Compound & Space group & Case & Functional & Remark & Volume per atom [Å³/atom] & experiment \\
\hline
Ge2N2O & Cmc21 & -0.75% uniaxial strain along [100] & r2SCAN meta-GGA & - & 13.8 & unstrained Ge2N2O (Cmc21): volume = 13.68 Å³/atom (diffraction) \\
Ca2PtAu & Amm2 & -1.2% uniaxial strain along [100] & r2SCAN meta-GGA & - & 23.8 & - \\
URh2Si2 & I4/mmm & - & SevenNet-l3i5 (machine-learned potential) & - & 16.3 & volume = 15.94 Å³/atom (diffraction) \\
BaMgO$_6$Sn$_2$ & R3, No. 146 & - & MS1 & - & 13.4 & - \\
C$_{14}$H$_{24}$Pb$_2$ & C2/m, No. 12 & - & rVV10 & - & 10.9 & - \\
Sr2Tl2Se5 & Ima2 & - & DFT (PBEsol) & - & 30.3 & - \\
AsMgO$_8$PSr$_2$ & R3m, No. 160 & - & r2SCAN meta-GGA & - & 12.6 & - \\
As$_4$HfPt$_4$Zr$_2$ & I$\bar{4}$2m, No. 121 & - & HSE06 hybrid DFT & - & 20.5 & - \\
ordered CuGa$_{0.5}$Al$_{0.5}$S$_2$ & Ama2, No. 40 & - & DFT (PBEsol) & doubtful: it relaxed to a cell whose proportions differ from the given one's by over 8% & 18.2 & - \\
GaPd$_2$Sc$_3$Zn$_3$ & P$\bar{6}$, No. 174 & - & DFT (PBEsol) & - & 16.8 & - \\
Ni$_6$Ti$_7$ & R$\bar{3}$m, No. 166 & biaxially strained by -0.75% in the (0001) plane & r2SCAN meta-GGA & - & 13.3 & - \\
Hf$_2$Te & C2/m, No. 12 & biaxially strained by +1% in the (001) plane & HSE06 hybrid DFT & - & 24.4 & - \\
CN$_4$Si$_2$ & Aea2, No. 41 & - & HSE06 hybrid DFT & - & 13.2 & - \\
BaO$_6$RuTi & P$\bar{3}$1m, No. 162 & - & r2SCAN meta-GGA & - & 14.8 & - \\
ordered PbMgS$_{0.5}$Se$_{1.5}$ & P3m1, No. 156 & - & PET-OMAD-S (machine-learned potential) & - & 30.4 & - \\
CsRbAgBi & P21/m & - & PET-MAD-S 1.6 (machine-learned potential) & - & 41.8 & - \\